{"formula": "cubic Laves phase Ir2La", "xc": "r2SCAN meta-GGA", "volume [Å³/atom]": 19.1, "experimental value": "volume = 18.92 Å³/atom (diffraction)"}
{"formula": "Mo3Ag4Cu", "sg": "P2/m", "xc": "EAM (force field)", "remark": "doubtful: it relaxed to a cell whose proportions differ from the given one's by over 8%", "lowest optical phonon at the zone centre (negative if imaginary) [cm⁻¹]": 46.88}
{"formula": "cubic Bi2SnGa", "sg": "Fm-3m", "xc": "HSE06 hybrid DFT", "remark": "doubtful", "mean Fermi velocity [10⁵ m/s]": 10.99}
{"formula": "MnCoLiAu6", "sg": "Cm", "xc": "SevenNet-0 (machine-learned potential)", "volume [Å³/atom]": 16.6}
{"formula": "CsHTe", "sg": "P21/m", "case": "at 1 GPa", "xc": "PBEsol+D3(BJ)-ATM+SOC", "calculated band gap [eV]": 1.02}
{"formula": "orthorhombic Sc4TeS2", "sg": "Cmcm", "case": "ε_biax = +0.5% in the (010) plane", "xc": "DFT (PBEsol)", "density of states within about 0.4 eV of the Fermi level [states/eV per atom]": 0.599, "energy relative to the unstrained cell [meV/atom]": 0.305, "mean in-plane stress, positive in tension [GPa]": 0.510}
{"formula": "AgCu3Zn4", "sg": "P4/mmm", "case": "-0.75% uniaxial strain along [001]", "xc": "DFT (PBEsol)", "volume [Å³/atom]": 13.0}
{"formula": "monoclinic C6F4Cl2", "sg": "P21/c", "xc": "rVV10", "remark": "doubtful", "hole mass (harmonic mean over directions) [m_e]": 4.256}
{"formula": "trigonal MnLaSbO6", "sg": "P312", "case": "under an applied pressure of 3 GPa", "xc": "r2SCAN meta-GGA", "remark": "doubtful", "hole mass (harmonic mean over directions) [m_e]": 2.757}
{"formula": "tetragonal NbRuBa2O6", "sg": "P4/mmm", "case": "P4/mmm chemical order, 67% hetero-pairs", "xc": "DFT (PBEsol)", "net magnetic moment [μB/atom]": 0.06}
{"formula": "AgInS2", "sg": "R-3m", "xc": "r2SCAN meta-GGA", "volume [Å³/atom]": 19.9, "experimental value": "volume = 19.76 Å³/atom (diffraction)"}
{"formula": "stannite Cu2ZnSiTe4", "sg": "I-42m", "case": "+2.4% biaxial strain in the (001) plane, other dimensions held", "xc": "r2SCAN meta-GGA", "energy relative to the unstrained cell [meV/atom]": 11.02, "mean in-plane stress, positive in tension [GPa]": 2.669}
{"formula": "rhombohedral NiRuVSi3", "sg": "R3m", "xc": "RPA@r²SCAN", "formation energy [eV/atom]": -0.26}
{"formula": "orthorhombic Br", "sg": "Cmce", "xc": "rVV10", "calculated smallest direct gap [eV]": 1.222}
{"formula": "monoclinic W3TaS5Se3", "sg": "Cm", "xc": "GFN1-xTB (tight binding)", "density of states within about 0.4 eV of the Fermi level [states/eV per atom]": 0.414}
{"formula": "trigonal Nb2Ta6Ti", "sg": "P-3m1", "xc": "PET-OMat-S (machine-learned potential)", "formation energy [eV/atom]": 0.02}
{"formula": "trigonal AgCsGeF6", "sg": "P312", "xc": "PET-MAD-S 1.6 (machine-learned potential)", "bulk modulus [GPa]": 27}
{"formula": "orthorhombic ZnGeO3", "sg": "Pnma", "xc": "r2SCAN meta-GGA", "mean electron effective mass [m_e]": 0.25}
{"formula": "RhAl3", "sg": "P63/mmc", "xc": "SevenNet-l3i5 (machine-learned potential)", "volume [Å³/atom]": 15.5}
{"formula": "CsCl-type CsBr", "xc": "DFT-LDA", "volume [Å³/atom]": 35.4}
{"formula": "CdCl2", "case": "sheet", "xc": "DFT (PBEsol)", "mean in-plane Young's modulus of the sheet [N/m]": 27.20}
{"formula": "tetragonal TiAgBaNaS4", "sg": "I-4", "xc": "DSH", "calculated band gap [eV]": 2.49}
{"formula": "orthorhombic MnCd3S3Se", "sg": "Amm2", "xc": "HSE06 hybrid DFT", "largest spin moment on one atom [μB]": 4.478}
{"formula": "rhombohedral RuCa4O6", "sg": "R-3c", "case": "uniaxial strain ε = -0.8% along [0001]", "xc": "r2SCAN meta-GGA", "volume [Å³/atom]": 12.8}
{"formula": "TiCl2", "sg": "Fmm2", "case": "-0.5% biaxial strain in the (010) plane", "xc": "DD-RSH-CAM", "calculated smallest direct gap [eV]": 1.636}
{"formula": "monoclinic Sn3O4", "sg": "P21/c", "xc": "rev-vdW-DF2", "calculated band gap [eV]": 2.04, "experimental value": "Sn3O4 (P21/c): band gap = 2.61 eV (nanostructure, diffuse reflectance)"}
{"formula": "hexagonal SrBaSi4", "sg": "P6/mmm", "xc": "PET-OMat-S (machine-learned potential)", "formation energy [eV/atom]": -0.33}
{"formula": "tetragonal Ni3SrO4", "sg": "P4/mmm", "xc": "PBEsol+DMFT", "calculated band gap [eV]": 2.15}
{"formula": "cubic VCo", "sg": "Pm-3m", "case": "uniaxial strain ε = +1% along [110]", "xc": "DFT (PBEsol)", "net magnetic moment [μB/atom]": 0.91}
{"formula": "trigonal TaNbC2", "sg": "P3m1", "xc": "r2SCAN meta-GGA", "density [g/cm³]": 8.823, "mean distance to the nearest neighbour [Å]": 2.083, "lattice constant a [Å]": 3.422, "lattice constant c [Å]": 22.11, "mean distance from the Ta site to its 4 nearest neighbours [Å]": 2.085}
{"formula": "rhombohedral Co2Ir2Ru3", "sg": "R-3m", "xc": "DFT (PBEsol)", "volume [Å³/atom]": 12.9}
{"formula": "LiPd2In", "sg": "Fm-3m", "xc": "rMS-RPBEl", "volume [Å³/atom]": 15.6}